First-principles data

Formula; Symmetry; System; measured; Theory; Volume [Å³ per atom]
ordered Hf0.5Zr0.5Cl4; P2, no. 3; superlattice, 1/1 stacking; -; PBE+D3(BJ); 27.4
Y3Si2F; P-4m2, no. 115; -; -; PBE; 23.6
HfTiCN; C2/m, no. 12; superlattice, 1/1 stacking; -; PBE; 11.1
HfZrSeSTe2; Pm, no. 6; superlattice, 2/2 stacking; -; PBE+D3(BJ); 25.8
zinc-blende Si0.5Ge0.5; -; superlattice, 1/1 stacking; -; GFN1-xTB (tight binding); 23.1
Ba2F2IBr; P2_1/m, no. 11; superlattice, 2/2 stacking; -; MACE-MPA-0 (machine-learned potential); 28.3
HfZrV2Re2; Pmma, no. 51; superlattice, 2/2 stacking; -; BLYP; 17.4
TaNbAsP; Imm2, no. 44; superlattice, 3/3 stacking; -; RPBE; 17.2
Al2Ga2PAs2Sb; Amm2, no. 38; superlattice, 1/1 stacking; -; GFN1-xTB (tight binding); 23.5
ScAlO3; Cm, no. 8; -; ScAlO3 (Pnma): volume = 9.30 Å³/atom (293 K, diffraction); MACE-MPA-0 (machine-learned potential); 11.4
Cs2CdPbBr3Cl3; R-3m, no. 166; superlattice, 2/2 stacking; -; PBEsol; 34.0
ZnPbHg2S2Te2; P3m1, no. 156; superlattice, 2/2 stacking; -; PET-MAD-S 1.6 (machine-learned potential); 30.7
Cd2AsH; P4/mmm, no. 123; -; -; PBEsol; 17.9
Zr2TaNbN4; Cm, no. 8; superlattice, 1/1 stacking; -; AM05; 11.1
CoNiSi4; R-3m, no. 166; -; -; LDA; 12.3
A15 Nb3Al; Pm-3n; -; -; PBEsol; 17.0